crystal; symmetry; system; theory; remark; atomic volume [Å³ per atom]; measured
CoCu; #156; -; PBE; -; 12; -
scheelite HfGeO₄; -; -; PBEsol; -; 10; volume 10.34 Å³/atom (diffraction)
SnGeO4; R-3m; -; rigid-ion Morse (force field); -; 25; -
demicheleite-(Br) (BiSBr); Pnma; -; CHGNet 0.3.0+D3(BJ) (machine-learned potential); doubtful: it relaxed to a cell whose proportions differ from the given one's by over 8%; 25; volume 26.00 Å³/atom (diffraction)
Hf4SSe7; P3m1; +1% biaxial strain in the (0001) plane; optB88-vdW; -; 26; -
antiperovskite Gd₃AlC; -; +1% biaxial strain parallel to (001); PBE; -; 24; -
TaGeC₂; #156; -; PET-OMat-S (machine-learned potential); -; 13; -
BaAl₂Si₂; #62; -2.25% biaxial strain parallel to (001); PET-OMAD-S (machine-learned potential); -; 22; unstrained BaAl2Si2 (Pnma): volume 23.16 Å³/atom (298 K, diffraction)
ordered Hf₀.₅Zr₀.₅SnO₄; #115; -; MACE-MPA-0 (machine-learned potential); -; 14; -
PbSb2O6-type SrSb₂O₆; #162; uniaxial [0001] strain of -2%; PBE+D3(BJ); -; 15; unstrained SrSb2O6 (P-31m): volume 14.35 Å³/atom (294 K, diffraction)
ordered RuBr₁.₅I₁.₅; #38; +1.6% biaxial strain parallel to (100); PBE+D3(BJ); -; 30; -
CuSn3O4; P4mm; at 6 GPa; r²SCAN+rVV10; -; 15; -
cubic ZnS; -; -; PBE; -; 20; volume 19.09 Å³/atom (diffraction)
TiNbSi₄; #11; -; r2SCAN; -; 15; -
La₂O₃; #60; -; LDA; -; 17; La2O3 (Ia-3): volume 18.62 Å³/atom (diffraction)
Ta₅NbC₆; #174; at 1.5 gigapascals; PBE; -; 12; -
Cs₂SrZnBr₆; #87; -; PBE; -; 37; -
Si₇C; #215; uniaxial [001] strain of +2%; PET-OMAD-S (machine-learned potential); -; 17; -
W3Mo; P2/m; -2.4% biaxial strain in the (100) plane; PET-OMAD-S (machine-learned potential); -; 15; -
ordered Hf₀.₅Zr₀.₅C; #166; +2% biaxial strain parallel to (0001); PBEsol; -; 13; -
MgZnPI; #156; -; PBEsol; -; 28; -
LiRuN; #186; +0.8% biaxial strain parallel to (0001); PBEsol; -; 12; -
Li2LaAl; Fm-3m; -; MACE-MPA-0 (machine-learned potential); -; 21; -
SnSiO4; C2; -; PBE; -; 18; -
AlB3P4; P-6m2; -; PBE+D3; -; 19; -
Sr₂RuSnO₆; #87; uniaxial [001] strain of -1.6%; SevenNet-0 (machine-learned potential); -; 13; -
TiSiO₄; #14; -; PET-OMat-S (machine-learned potential); -; 9; -
AsCoO3; P4mm; at 6 GPa; PET-OMAD-S (machine-learned potential); -; 10; -
MgNi2Al2O7; C2/c; -; PBE+U; -; 12; -
Ge₂SiN₄; #122; -2% biaxial strain parallel to (001); PBEsol; -; 11; -
ordered Sc₀.₈In₀.₂N; #12; uniaxial [001] strain of -1.6%; PBEsol; -; 11; -
Hf3ZrTi2N6; Pm; -0.75% biaxial strain in the (001) plane; PBE; -; 11; -